Calculated properties

Th6N5 in C2/m, gap: HSE06 by an index that was given by hand (remark: with an index that was given by hand) => best focus (BF) difference between two pitches on the photomask 7.9 nm, thickness for OD 3 at 193 nm 55 nm, contrast for dense lines and spaces on the mask 99.0 %, refractive index n of the film at 193 nm 2.72, film extinction coefficient at 193 nm 1.85
Rh3La7 in P63mc, No. 186 by GGA-PBEsol => formation enthalpy -0.5 eV per atom
triclinic bismuth orthoniobate by r²SCAN => atomic volume 14 Å^3/atom [measured: volume = 13.55 Å³/atom (diffraction)]
CrB-type yttrium monosilicide by r²SCAN => intrinsic (phonon-limited) resistivity along the easy transport direction at 300 K 11.55 μΩ-cm
In3ScS6 in I41/amd, No. 141 by HSE => calculated smallest direct gap 1.86 eV
ZnCs4P2 in R-3m, No. 166 by r2SCAN's bands fitted to HSE06's (with spin-orbit coupling) => bandgap of the input band structure (HSE06 with SOC) 1.49 eV
CdMgTeS in R3m, No. 160 by strained cells' stresses (r2SCAN+rVV10) => longitudinal elastic constant supplied to AMSET 68 GPa
type-I clathrate K4Si23 by r²SCAN => percentage of the positive CTE contribution offset by negative-Grüneisen modes at 300 K (r2SCAN) 0.00 %, direction-averaged CLTE at 300 K (full QHA with r2SCAN) 9.5 ×10⁻⁶ K⁻¹
L21 MnNi2Ge by r2SCAN, with independent particles => film extinction coefficient at 365 nm 2.22, refractive index n of the film at 365 nm 3.16
3R-gallium(II) selenide by HSE06+D3, of the electrons alone, at long wavelengths => linear birefringence 0.272, refractive index n 2.633 [measured: GaSe (phase not stated): size of the birefringence = 0.373 (single crystal, negative (ne < no)), refractive index = 3 (at 514 nm, coarsely rounded value)]
orthorhombic lutetium orthoaluminate by HSE => calculated smallest direct gap 7.74 eV, calculated SOC-corrected band gap 7.70 eV, theoretical density 8.36 g/cm³, energy relative to competing phases 15 meV per atom [measured: density = 8.34 g/cm³ (perovskite, single crystal)]
ThSbSe in P4/nmm by r²SCAN => electrical resistivity at 300 K 20 μΩ-cm